Computed values

Calculations on Sr3La2Co4FeO15 [P1] with r2SCAN+U yield a volume of 11.4 A^3/atom.
Calculations on YbCr2Al20 [Fd-3m, no. 227] with r2SCAN yield a volume of 16.0 A^3/atom. Experiment gives it a volume of 16.48 Å³/atom (293 K, diffraction).
With r2SCAN, we obtain for Ag7In2Ga2 [C2/m] a volume of 18.7 A^3/atom.
Calculations on La6MgCu [I4/mmm, no. 139] with r2SCAN yield a volume of 33.2 A^3/atom.
With r2SCAN, we obtain for Sc5MgCu6 [Immm, no. 71] a volume of 16.7 A^3/atom.
With r2SCAN, we obtain for PtInGe [P4/nmm] a volume of 19.9 A^3/atom.
Calculations on Tb3Ru4Si12 [Cmce, no. 64] with r2SCAN yield a volume of 16.0 A^3/atom.
With r2SCAN, we obtain for In2SiF6 [P-3m1, no. 164] a volume of 15.5 A^3/atom.
Calculations on CaPd3P [P4/nmm] with r2SCAN yield a volume of 17.6 A^3/atom.
Calculations on Ac2MgRuO6 [Fm-3m, no. 225] with r2SCAN yield a volume of 12.7 A^3/atom.
With r2SCAN+rVV10, we obtain for C14H14Cl2FeN3O3 [P-1] a volume of 10.2 A^3/atom.
Calculations on Ca2FeTa2O8 [C2/c, no. 15] with r2SCAN+U yield a volume of 12.5 A^3/atom.
Calculations on Sr2BiF [Cmce, no. 64] with r2SCAN+rVV10 yield a volume of 30.5 A^3/atom.
Calculations on LaCe2Y3S6 [C2/m, no. 12] with r2SCAN yield a volume of 22.9 A^3/atom.
With r2SCAN, we obtain for Ag2Zn3Ga8 [Cmmm] a volume of 18.1 A^3/atom.
With r2SCAN+rVV10, we obtain for Na2CdGeS4 [I-4] a volume of 24.2 A^3/atom.